* Be4NbNi in Cmmm: r2SCAN net moment 0.00 μB/atom
* Na2CeHgO4 in P2/c, no spin: r2SCAN energy of formation -2.07 eV/atom
* ScPtSn in F-43m: r2SCAN volume 21.6 Å³/atom; vs experiment: ScPtSn (P-62c): volume = 19.13 Å³/atom (diffraction)
* AsCo4Mn2Sb in P4/mmm: r2SCAN largest atomic moment 3.60 μB, magnetisation 1.39 T, size of the spin polarisation at Fermi level 100 %, lead of parallel spins over the best other order 193 meV per magnetic atom
* HgMn3O6 in C2/m: r2SCAN+U energy of formation -1.65 eV/atom
* γ-aluminium oxide hydroxide in Cmc21: r2SCAN net moment 0.00 μB/atom
* LiMnN4Sr2 in Cmc21: r2SCAN net moment 0.00 μB/atom
* BrCl7P2 in Cm: r2SCAN+D4 energy of formation -0.74 eV/atom